DFT results

DFT (r2SCAN) gives LaGdO2Te [I4mm] an electron DOS effective mass of 3.9 m₀, an effective density of states in the conduction band at 300 K of 1.9e+20 per cm³, an energy distance to the next-lowest conduction band with the same spin orientation of 0.26 eV, a hole effective mass of 0.60 m₀, a valence band DOS mass of 3.2 m₀ and an effective density of states in the valence band at 300 K of 1.4e+20 per cm³.

DFT (r2SCAN) gives CsRb2K(TeO3)2 [P321] a 5p-projected electron count per Cs site in the occupied bands of 5.9, an occupied Cs 5p band center relative to the valence band maximum of -6.65 eV, a 4p-projected electron count per Rb site in the occupied bands of 6.0, an occupied Rb 4p band center relative to the valence band maximum of -9.21 eV, a 3p-projected electron count per K site in the occupied bands of 6.0 and an occupied K 3p band center relative to the valence band maximum of -11.36 eV.

DFT (r2SCAN) gives Y6CO5 [C2/m] a mean Bader basin volume V_Bader of Y of 14.0 Å3, a mean Bader basin volume V_Bader of C of 18.2 Å3 and a mean Bader basin volume V_Bader of O of 13.7 Å3.

r2SCAN shifted to the HSE06 gap predicts that Ba2Ag8Se7 [Pmn2_1] has a refractive index along the a axis at 589 nm of 3.42, a RI at 589 nm (along b) of 3.95 and a refractive index for 589 nm light polarised parallel to the c-axis of 3.37.

DFT (r2SCAN) predicts that Ti2CoGe2 [C2/m] has a bulk modulus K of 157 GPa.

DFT (r2SCAN) gives BaYAg10 [Pmmm] a 5p-projected electron count per Ba site in the occupied bands of 6.0, a band center ε_5p − EF of occupied Ba states of -14.08 eV, a 4d-projected electron count per Y site in the occupied bands of 1.9, a band center ε_4d − EF of occupied Y states of -2.20 eV, a 4d-projected electron count per Ag site in the occupied bands of 9.9 and a band center ε_4d − EF of occupied Ag states of -4.92 eV.

r2SCAN+rVV10 predicts that Co3IrTe8 [C2/m] has a λ at the reflectance dip of 720 nm and a R at the reflectance dip of 48 %.

r2SCAN+U gives Rb2TlFeO4 [I-4] a critical temperature for antiferromagnetic order of 24 K, a mean-field estimate of the ordering temperature of 36 K, a Weiss constant θ of -70 K, a magnon band width of 5.5 meV, a maximum magnon velocity of 3.3 km/s and a smallest spin wave velocity of 1.5 km/s.

DFT (r2SCAN) gives Sr2PdGa3Sn4 [P-4m2] an electronic density of states at the Fermi level N(EF) of 0.40 per eV per atom.

r2SCAN + spin-orbit coupling predicts that Li3UN3 [Pm-3m] has a depth of the split-off band below the valence-band maximum of 0.009 eV, a spin-splitting energy ΔE (VB) of 0.00 meV, a k-linear spin-splitting coefficient of the valence band of 0.00 eV Å, a conduction band spin-splitting energy of 0.00 meV and a SOC-induced spin-splitting parameter α (conduction band) of 0.00 eV Å.

r2SCAN+rVV10 predicts that C2H4Cl2HgN4 [P2_1/c] has a 1s-projected electron count per H site in the occupied bands of 0.6, an occupied H 1s band center relative to the valence band maximum of -5.28 eV, a 3p-projected electron count per Cl site in the occupied bands of 5.6 and an occupied Cl 3p band center relative to the valence band maximum of -1.52 eV.

DFT (r2SCAN) predicts that ScZr3 [Pmm2] (remark: metallic, and in good metals electrons carry most of the heat) has a κe (Wiedemann–Franz, 300 K) of 13 W/(m K), a ratio of bulk modulus to shear modulus of 1.82, a compressional wave velocity of 5.12 km/s, a shear sound velocity of 2.89 km/s, an average elastic wave velocity vm of 3.21 km/s, a characteristic Debye temperature Θ of 333 K and a minimum lattice thermal conductivity κ_min of 0.74 W/(m K).

DFT (r2SCAN) predicts that HfTiSbP [P6_3mc] has an interband ε2 at 0.5 eV of 57, an interband ε2 at 0.75 eV of 42, an interband ε2 at 1 eV of 35, an interband ε2 at 1.25 eV of 26, an interband ε2 at 1.5 eV of 19 and an interband ε2 at 2 eV of 17.

r2SCAN+rVV10 predicts that C5H3NOS [P2_1/c] has an electron effective mass of 5.50 m₀.

hybrid DFT (HSE06) gives AuVI6 [C2/m] a calculated band gap of 0.14 eV.

hybrid DFT (HSE06) gives Cr2O3 [R-3] a calculated band gap of 3.94 eV. When Cr2O3 (R-3c) is measured, the band gap is 3.4 eV.

DFT (r2SCAN) predicts that FeCo8 [I4/mmm] has a bulk modulus K of 205 GPa.

r2SCAN+rVV10 shifted to the HSE06 gap predicts that C13H21NO4S [C2] has a refractive index extrapolated to infinite wavelength of 1.64, an electronic dielectric constant of 2.70, a refractive index n (λ = 589 nm) of 1.66, a zero-frequency electronic birefringence Δn(0) of 0.012, a birefringence Δn at 589 nm of 0.013 and an Abbe number Vd of 70.

DFT (r2SCAN) predicts that Y5PtAg4 [P4/mmm] has a worst-axis ρ0λ of 15.5 ×10⁻¹⁶ Ω m².

DFT (r2SCAN) predicts that LiScPdAl [F-43m] has a Drude plasma energy ħΩ_p of 4.02 eV, an rms band velocity at the Fermi level of 3.64 ×10⁵ m/s and a ρ0 × λ of 11.6 ×10⁻¹⁶ Ω m².

r2SCAN+U gives La3NpO6Cl3 [P6_3/m] a volume of 17.0 Å³ per atom.

DFT (r2SCAN) predicts that zinc oxide [I4cm] has a ratio of bulk modulus to shear modulus of 3.78, a compressional wave velocity of 5.91 km/s, a shear sound velocity of 2.61 km/s, an average elastic wave velocity vm of 2.95 km/s, a characteristic Debye temperature Θ of 371 K and a minimum lattice thermal conductivity κ_min of 1.1 W/(m K). Experimentally, ZnO (wurtzite, P63mc) has a Debye temperature of 416 K (extrapolated to 0 K). Experimentally, ZnO (zincite, P63mc) has a longitudinal speed of sound of 6.4 km/s and a transverse speed of sound of 2.95 km/s.

DFT (r2SCAN) predicts that Zr3CoNiIrAl3 [P-6] has a logarithmic derivative of the magnetic moment with respect to volume of 3.89 and a bulk modulus (K) of 152 GPa.

DFT (r2SCAN) gives Y2Cu2Ge3 [Cmcm] (remark: metallic, and in good metals electrons carry most of the heat) a ratio of bulk modulus to shear modulus of 1.50, a compressional wave velocity of 5.31 km/s, a shear sound velocity of 3.15 km/s, an average elastic wave velocity vm of 3.49 km/s, a characteristic Debye temperature Θ of 396 K and a minimum lattice thermal conductivity κ_min of 0.94 W/(m K).